Simulation summary

When Sc2GaY2N5 (I4/mmm) (-0.5% uniaxial strain along [100]) is calculated with PET-MAD-S 1.6 (machine-learned potential), the energy difference ΔE with respect to the unstrained lattice is 0.291 meV/atom and the uniaxial stress σ (positive in tension) is -1.486 GPa.
We ran PW91 on C₅NbV₄ (I4/mmm, no. 139) and found that its calculated bandgap energy is 0.00 eV.
We ran rVV10 on MoSSe (P6̄m2, no. 187) and found that its calculated bandgap energy is 0.64 eV. Experimentally, MoSSe (P3m1) has an optical gap of 1.68 eV (film, 1 layer, photoluminescence).
We ran hybrid DFT (HSE06) on TaVO5 (P21/m) (+3% biaxial strain in the (010) plane) and found that its calculated smallest valence-to-conduction band gap at the same k-point is 3.248 eV.